C9H7CrO3 (P-1): theory against experiment

### Volume
| source | value | notes |
|---|---|---|
| r2SCAN+rVV10 | 10.27 Å³/atom | calculated |
| experiment | 11.06 Å³/atom | 300 K, diffraction |